When SnSiO4 (C2) (+3% biaxial strain in the (010) plane) is calculated with RPBE, the theoretical Eg (direct) is 3.275 eV.

We ran HSE06@PBE on In2GaBN4 (Cm, No. 8) (under an applied pressure of 4 GPa) and found that its theoretical Eg (direct) is 1.381 eV.

We ran PBEsol on ordered Hf0.5Zr0.5O2 (I41/a, No. 88) and found that its theoretical Eg (direct) is 4.242 eV.

We ran B3LYP on potassium thioantimonate (K3SbS4) (I-43m, No. 217) and found that its theoretical Eg (direct) is 3.715 eV.

We ran HSE06@PBE on SnZrBa2O6 (P4/mmm, No. 123) ((001) in-plane biaxial strain of -1.2%) and found that its theoretical Eg (direct) is 4.466 eV. As measured, unstrained BaZr0.5Sn0.5O3 (alloy, Pm-3m) has a band gap of 4.2 eV (UV-vis diffuse reflectance at room temperature).

We ran PBE on titanium orthosilicate (TiSiO4) (Cmmm, No. 65) ((001) in-plane biaxial strain of -0.5%) and found that its theoretical Eg (direct) is 1.101 eV.

We ran WC on AlInPAs (Pmm2, No. 25) (under an applied pressure of 1.5 GPa) and found that its theoretical Eg (direct) is 1.228 eV.

When SiS2-type beryllium chloride is calculated with HSE03, the theoretical Eg (direct) is 7.854 eV.

We ran LDA on Pb4SSe2Te (R3m) (-1% biaxial strain in the (0001) plane) and found that its theoretical Eg (direct) is 0.395 eV.

When CoRh2O4 (Fd-3m) (-2% biaxial strain in the (001) plane) is calculated with r2SCAN, the theoretical Eg (direct) is 0.939 eV.

When h-boron nitride (P63/mmc, No. 194) ((0001) in-plane biaxial strain of +1.5%, no out-of-plane cell relaxation) is calculated with HSE06@PBE, the theoretical Eg (direct) is 4.673 eV. Experimentally, BN (hexagonal (layered), P63/mmc) has a smallest direct gap of 6.42 eV (film, 300 K, photocurrent excitation spectroscopy).

When ordered AlSb0.75P0.25 (P-43m, No. 215) (uniaxial ε_[111] = +3%, ε⊥ = 0) is calculated with WC, the theoretical Eg (direct) is 0.790 eV.

We ran HSE06@PBE on SnHfCa2O6 (P4/mmm, No. 123) and found that its theoretical Eg (direct) is 5.009 eV.

When ordered ZnS0.5Se0.5 (P3m1, No. 156) (under an applied pressure of 3 GPa) is calculated with HSE06, the theoretical Eg (direct) is 2.637 eV.

We ran HSE06@PBE on a 2D form of ordered AlSe0.5S0.5 (+1% equibiaxial in-plane strain) and found that its theoretical Eg (direct) is 3.441 eV.

We ran PBE on In4ZnMgO8 (F-43m, No. 216) and found that its theoretical Eg (direct) is 1.672 eV.